Calculations on tetragonal Ba$_{2}$AgTeO$_{6}$ in I4/m with r2SCAN meta-GGA yield a total magnetic moment per atom of 0.0 μ_B/atom. With r2SCAN meta-GGA, we obtain for pyrite-type MnS$_{2}$ a total magnetic moment per atom of 0.0 μ_B/atom. Calculations on GaMoO3 in C2/c with r2SCAN+U yield a total magnetic moment per atom of 0.0 μ_B/atom. Calculations on Li2UBr6 in P-31c with r2SCAN+rVV10 yield a total magnetic moment per atom of 0.2 μ_B/atom. With r2SCAN+U, we obtain for rhodochrosite (MnCO3) in R-3c a total magnetic moment per atom of 0.0 μ_B/atom. With r2SCAN+U, we obtain for trigonal BiCrTeO$_{6}$ in P$\bar{3}$1c a total magnetic moment per atom of 0.0 μ_B/atom. With r2SCAN meta-GGA, we obtain for monoclinic SrRu$_{3}$O$_{9}$ in P2$_{1}$/m a total magnetic moment per atom of 0.0 μ_B/atom. With r2SCAN meta-GGA, we obtain for tetragonal Ba$_{3}$Yb$_{2}$O$_{5}$Te in P4/mmm a total magnetic moment per atom of 0.0 μ_B/atom. Calculations on orthorhombic V$_{3}$O$_{7}$ in Pmmn with r2SCAN+U+rVV10 yield a total magnetic moment per atom of 0.1 μ_B/atom. With r2SCAN+U, we obtain for orthorhombic KFeF$_{3}$ in Cmmm a total magnetic moment per atom of 0.0 μ_B/atom. Calculations on cubic Bi$_{4}$Ir$_{6}$O$_{19}$ in I23 with r2SCAN meta-GGA yield a total magnetic moment per atom of 0.1 μ_B/atom. Calculations on orthorhombic Cs$_{3}$Ti$_{2}$Br$_{9}$ in Cmc2$_{1}$ with r2SCAN+U+rVV10 yield a total magnetic moment per atom of 0.1 μ_B/atom. With r2SCAN+U+rVV10, we obtain for monoclinic CuCoF$_{6}$ in C2/m a total magnetic moment per atom of 0.0 μ_B/atom. Calculations on Y2MoO5 in Pnma with r2SCAN+U yield a total magnetic moment per atom of 0.2 μ_B/atom. With r2SCAN meta-GGA, we obtain for inverse spinel NiIn$_{2}$S$_{4}$ in Imma a total magnetic moment per atom of 0.0 μ_B/atom. Calculations on orthorhombic Cu$_{2}$InF$_{6}$ in Pnnm with r2SCAN meta-GGA yield a total magnetic moment per atom of 0.1 μ_B/atom. Calculations on triclinic Na$_{4}$FeO$_{4}$ in P$\bar{1}$ with r2SCAN+U yield a total magnetic moment per atom of 0.0 μ_B/atom. With r2SCAN+U+rVV10, we obtain for hexagonal Fr$_{3}$Fe$_{2}$Cl$_{9}$ in P6$_{3}$/mmc a total magnetic moment per atom of 0.0 μ_B/atom. With r2SCAN+U+rVV10, we obtain for MnBr2·2H2O in C2/m a total magnetic moment per atom of 0.0 μ_B/atom. Calculations on MnSn(BO3)2 in R-3 with r2SCAN+U yield a total magnetic moment per atom of 0.0 μ_B/atom. As measured, MnSn(BO3)2 (R-3) has a saturation moment per atom of 0.502 μB (powder, in a saturating field, 1.8 K, saturation magnetization in fields up to 14 T). With r2SCAN+U+rVV10, we obtain for monoclinic FeI$_{2}$ in C2/m a total magnetic moment per atom of 0.0 μ_B/atom. Calculations on cubic Ti$_{6}$Al$_{2}$C in Fm$\bar{3}$m with r2SCAN meta-GGA yield a total magnetic moment per atom of 0.3 μ_B/atom. Calculations on (O2)SnF5 in C2 with r2SCAN+rVV10 yield a total magnetic moment per atom of 0.1 μ_B/atom. Calculations on rhombohedral Ag$_{6}$SeF$_{12}$ in R$\bar{3}$ with r2SCAN meta-GGA yield a total magnetic moment per atom of 0.1 μ_B/atom.